Computed values

## AlBNP (P-6m2)
PBE+D3(BJ) results
mean atomic volume: 14.1 Å3/atom

## Cu2FI (P3m1)
SevenNet-0 (machine-learned potential) results
mean atomic volume: 18.5 Å3/atom

## HfZrC (Pmn21)
DFT-LDA results
mean atomic volume: 16.0 Å3/atom

## Mo (Im-3m)
EAM (force field) results
mean atomic volume: 15.6 Å3/atom
measured: volume 15.59 Å³/atom (diffraction)

## Ge2Sb2Se2Te3 (Cm)
DFT-LDA results
mean atomic volume: 27.6 Å3/atom

## wurtzite GaAs
PET-OMat-S+D3(BJ) (machine-learned potential) results
mean atomic volume: 23.0 Å3/atom
measured: GaAs (F-43m): volume 22.59 Å³/atom (diffraction)

## YCl3 (C2/m)
PET-OMat-S+D3(BJ) (machine-learned potential) results
mean atomic volume: 30.0 Å3/atom
measured: volume 31.05 Å³/atom (diffraction)

## GeSi3C3Sn (P3m1)
PET-OMat-S (machine-learned potential) results
mean atomic volume: 14.2 Å3/atom

## ZnGePAs (R3m)
PET-MAD-S 1.6 (machine-learned potential) results
mean atomic volume: 21.5 Å3/atom

## Al3GaP3As (Amm2)
DFT-LDA results
mean atomic volume: 20.6 Å3/atom

## Mg3SSe2 (P3m1)
DFT (PBE) results
mean atomic volume: 25.6 Å3/atom

## WMoSi4 (Cmmm)
SevenNet-l3i5 (machine-learned potential) results
mean atomic volume: 13.6 Å3/atom